Calculated properties

[r²SCAN] Sr3Au2Al7 (R-3m, rhombohedral): main component V_zz of the EFG tensor at Au = -17.7 ×10²¹ V/m², asymmetry parameter of the electric field gradient at Au = 0.00, absolute value of the nuclear quadrupole coupling constant of gold = 235 MHz, highest pure quadrupole resonance frequency of gold = 117 MHz
[HSE] rhombohedral LaAlO3, Mg atom occupying an Al lattice site adjacent to a Sr atom occupying a La lattice site (remark: the host may rearrange around Mg_Al–Sr_La(+1); a level of Mg_Al–Sr_La may be missing): binding energy of the complex for Mg_Al (q = +1) + Sr_La (q = 0) -> (Mg_Al–Sr_La) (q = +1) (isolated defects minus complex) = 0.44 eV
[r2SCAN + SOC] La3BiO3 (C2/m, monoclinic) (remark: The undoped crystal's own electrons and holes change the coefficient by 10 μV/K or more up to 10¹⁸ per cm³ at 600 K and up to 10¹⁹ at 900 K, and the second set's often at heavier doping and lower temperature too. Those values hang on the gap, and on giving electrons and holes the same relaxation time. r2SCAN usually makes a gap too narrow): intrinsic Seebeck coefficient along the direction of highest electrical conductivity at room temperature = 1178 uV/K, zero-doping Seebeck coefficient at room temperature in the second most conductive principal direction = -632 uV/K
[r²SCAN] amorphous Ti0.7Si0.3O1.22N0.52 on 4H-SiC (remark: a learned potential made the glass): insulator density = 3.204 g/cm³, ε_inf (insulator) = 4.787
[r2SCAN+U] K2FeF5 (Pnma): antiferromagnetic ordering temperature = 8.5 K [experiment: K2FeF5 (Pna21): Néel temperature = 6.95 K (Mössbauer)]
[r²SCAN] LaIrZn2Al (Imm2, orthorhombic): absolute value of the nuclear quadrupole coupling constant of iridium = 232 MHz, highest pure quadrupole resonance frequency of iridium = 124 MHz
[G₀W₀@r2SCAN, plus r2SCAN's shift by spin-orbit coupling] PbCu2O2 (C2/c, monoclinic), geometry optimized with r2SCAN: computed band gap = 1.43 eV [experiment: band gap = 1.7 eV (powder, optical measurement)]
[r2SCAN + SOC] CaZn2MnF8 (I-4): MAE per unit volume = -0.012 MJ/m³, magnetic anisotropy energy (MAE) = -0.010 meV per magnetic atom
[r2SCAN + SOC] β-Na2S2 (P63/mmc, hexagonal), conduction electrons: Seebeck coefficient (1e+21 cm⁻³ doping, 600 K) = -50 uV/K
[r2SCAN + SOC] TaNiP2 (Pnma, orthorhombic) (remark: The undoped crystal's own electrons and holes change the coefficient by 10 μV/K or more up to 10²¹ per cm³ at 300 K, up to 10²¹ at 600 K and up to 10²¹ at 900 K, and the second set's often at heavier doping and lower temperature too. Those values hang on the overlap, and on giving electrons and holes the same relaxation time. r2SCAN can close a real gap): thermoelectric power of the undoped crystal parallel to the c axis at 900 K = 5 uV/K
[r²SCAN] Fe4Rh5Au (P4/mmm, tetragonal): main component V_zz of the EFG tensor at Au = 2.39 ×10²¹ V/m², asymmetry parameter of the electric field gradient at Au = 0.00, absolute value of the nuclear quadrupole coupling constant of gold = 31.6 MHz, highest pure quadrupole resonance frequency of gold = 15.8 MHz
[r2SCAN + SOC] V2Rh3Cu (Cmmm, orthorhombic): MAE per unit volume = 0.0018 MJ/m³, magnetic anisotropy energy (MAE) = 0.0004 meV per magnetic atom